Simulation summary

Calculations on Ir2CoCuAl2 (P4mm) with PET-OMat-S (machine-learned potential) yield a V/N of 13 Å^3/atom. Calculations on PbCd2SeTe2 (Cm) with r2SCAN yield a V/N of 36 Å^3/atom. With r2SCAN, we obtain for Cr1 N2 Ti3 (Imma) (remark: doubtful) a V/N of 12 Å^3/atom. With PBEsol, we obtain for Hf3ZrC2S2 (P3m1) a V/N of 15 Å^3/atom. With rev-vdW-DF2, we obtain for Ag1 Pb1 Y1 (P6₃/mmc) a V/N of 24 Å^3/atom. Calculations on Pd2HfGe2 (I4/mmm) with r2SCAN yield a V/N of 17 Å^3/atom. Calculations on Hf3Br2Cl4 (P3m1) (-0.75% biaxial strain in the (0001) plane) with PET-OMat-S+D3(BJ) (machine-learned potential) yield a V/N of 22 Å^3/atom. With SCAN, we obtain for Al2 B6 Zn1 (P6/mmm) a V/N of 9 Å^3/atom. With SevenNet-0 (machine-learned potential), we obtain for F3 O3 Tl3 W1 (R3) (at 8 GPa) a V/N of 16 Å^3/atom. Calculations on Ag1 Ni2 Sb1 (P4/mmm) with HSE06 yield a V/N of 15 Å^3/atom. Calculations on Br1 Cs1 O6 Pd1 (P312) with HSE06 yield a V/N of 16 Å^3/atom. Calculations on RbCuMnTe2 (I-4m2) with r2SCAN yield a V/N of 29 Å^3/atom. Calculations on MnCoZn2 (I4/mmm) (at 3 GPa) with r2SCAN yield a V/N of 12 Å^3/atom. Calculations on delafossite CuAlO2 (R-3m) (+2% uniaxial strain along [1-100]) with PBEsol yield a V/N of 10 Å^3/atom. When unstrained CuAlO2 (R-3m) is measured, the volume is 10.04 Å³/atom (diffraction). With HSE03, we obtain for HfRhP (Pnma) (+3% biaxial strain in the (001) plane) a V/N of 15 Å^3/atom. With HSE06, we obtain for rhombohedral LaGaO3 (R-3c) (at 3 GPa) a V/N of 12 Å^3/atom. Experiment gives LaGaO3 (R-3c) at ambient pressure a volume of 11.91 Å³/atom (diffraction). With SevenNet-l3i5 (machine-learned potential), we obtain for Mn1 Ni1 Zn2 (I4/mmm) (at 3 GPa) a V/N of 13 Å^3/atom. With r2SCAN, we obtain for Fe2 Mn2 Ni3 Pt1 (C2/m) a V/N of 12 Å^3/atom. Calculations on As2 Cd1 Ga1 Pd10 (Pmmm) (-0.5% biaxial strain in the (100) plane) with PBEsol yield a V/N of 15 Å^3/atom. Calculations on metallic rhodium (Rh) (Fm3̄m) (-1.2% uniaxial strain along [111]) with PET-MAD-S 1.6 (machine-learned potential) yield a V/N of 14 Å^3/atom. In experiments on unstrained Rh (Fm-3m), the volume is 13.75 Å³/atom (diffraction). With r2SCAN, we obtain for Co1 V1 (Pm3̄m) a V/N of 12 Å^3/atom. With PET-OMat-S (machine-learned potential), we obtain for Cu4 Nb1 Ti4 W3 (P1̄) a V/N of 15 Å^3/atom. With HSE06+D3, we obtain for C1 O1 Te1 (R3m) a V/N of 30 Å^3/atom. With PBEsol, we obtain for Ba2RuPbS6 (P4/mmm) (at 4 GPa) a V/N of 23 Å^3/atom.